Crystal, Symmetry, Case, experiment, Functional, Remark, Result
Mg3Ga2SnO8, Cm, "neutral Ga vacancy (site 2 of 2), 28-atom cell", -, GW (G₀W₀@r2SCAN), -, theoretical widest gap near the Fermi level 2.071 eV; theoretical gap between filled and empty levels 1.266 eV
In3Ga3P4As2, No. 25, "neutral O interstitial, 24-atom cell", -, DD-RSH-CAM, -, theoretical widest gap near the Fermi level 1.388 eV; theoretical gap between filled and empty levels 1.388 eV
In2Al5As5Sb2, Cm, -, -, HSE06, -, theoretical widest gap near the Fermi level 1.171 eV; theoretical gap between filled and empty levels 1.171 eV
Na2BiInSe4, No. 10, "neutral Bi antisite on the Na site (site 1 of 2), 32-atom cell", -, HSE06, -, theoretical widest gap near the Fermi level 0.984 eV
Ga4Al2P3As3, No. 6, "neutral P antisite on the As site (site 2 of 3), 24-atom cell", -, DD-RSH-CAM, -, theoretical widest gap near the Fermi level 2.000 eV; theoretical gap between filled and empty levels 2.000 eV
ordered In0.2Ga0.8N, No. 8, "Mn at the Ga position (site 3 of 4), 1 in 12", "In0.2Ga0.8N (alloy, P63mc): band gap 2.58 eV (film, 51 nm, band-edge photoluminescence peak)", LDA, -, theoretical widest gap near the Fermi level 0.695 eV
Ba3SiO5, No. 140, -, -, HSE06, -, theoretical widest gap near the Fermi level 5.044 eV; theoretical gap between filled and empty levels 5.044 eV
Cu2ZnSnS4, No. 82, "Ru at the Sn position, 1 in 4", -, HSE06, -, theoretical widest gap near the Fermi level 1.267 eV; theoretical gap between filled and empty levels 1.267 eV
BeCu2Cl4, No. 121, "neutral Be antisite on the Cu site, 35-atom cell", -, r2SCAN+D4, -, theoretical widest gap near the Fermi level 2.340 eV; theoretical gap between filled and empty levels 0.000 eV
Be2H4BNO3F2, R3, "Ge substituting for B, 1 in 4", undoped Be2H4BNO3F2 (R32): optical gap 8.12 eV (UV absorption edge), r2SCAN-L, -, theoretical widest gap near the Fermi level 3.063 eV; theoretical gap between filled and empty levels 1.542 eV
La2Hf3O9, No. 197, "vanadium at the Hf position, 1 in 6", -, vdW-DF-cx, -, theoretical widest gap near the Fermi level 2.205 eV; theoretical gap between filled and empty levels 0.119 eV
pyrite-type SnO2, No. 205, "Pb at the Sn position, 1 in 8", "undoped SnO2 (phase not stated): band gap 3.6 eV (bulk, approximate)", HISS, -, theoretical widest gap near the Fermi level 3.513 eV; theoretical gap between filled and empty levels 3.513 eV
YInAlN3, No. 4, "neutral Al antisite on the Y site, 36-atom cell", -, HSE06, -, theoretical widest gap near the Fermi level 2.918 eV; theoretical gap between filled and empty levels 2.918 eV
ordered In0.4Al0.6N, No. 5, "Zn at the Al position (site 1 of 2), 1 in 9", -, LC-ωPBE, doubtful, theoretical widest gap near the Fermi level 5.335 eV
Sr3Ca3As4P2, P-62m, "neutral Sr vacancy, 36-atom cell", -, HSE06, -, theoretical widest gap near the Fermi level 0.577 eV; theoretical gap between filled and empty levels 0.000 eV
wurtzite-kesterite Cu2ZnSiS4, -, "Ge at the Si position, 1 in 4", "undoped Cu2ZnSiS4 (orthorhombic, wurtzite-derived, Pmn21): band gap 2.94 eV", HSE06, -, theoretical widest gap near the Fermi level 2.607 eV; theoretical gap between filled and empty levels 2.607 eV